{"formula": "AlAs3GaIn", "sg": "Imm2, No. 44", "xc": "LDA", "V/N [Å3/atom]": 23.9}
{"formula": "Se4SnTi", "sg": "P2/m, No. 10", "xc": "LDA", "V/N [Å3/atom]": 22.6}
{"formula": "AsBiSe4", "sg": "Cm, No. 8", "xc": "PBE", "V/N [Å3/atom]": 28.1}
{"formula": "AgAlNi", "sg": "R3m, No. 160", "xc": "PBEsol", "V/N [Å3/atom]": 13.9}
{"formula": "SiSn", "sg": "Cm, No. 8", "xc": "LDA", "V/N [Å3/atom]": 25.6}
{"formula": "AuLi2Sn", "sg": "F-43m, No. 216", "case": "pressurized to 4.5 GPa", "experimental value": "AuLi2Sn (F-43m) at ambient pressure: volume 16.68 Å³/atom (diffraction)", "xc": "PBEsol+D3(BJ)", "V/N [Å3/atom]": 15.1}
{"formula": "Ta7Fe6B2C6", "sg": "P6/m", "xc": "PBE", "V/N [Å3/atom]": 11.2}
{"formula": "AlGaP2", "sg": "Pmmn", "xc": "GFN1-xTB (tight binding)", "V/N [Å3/atom]": 17.9}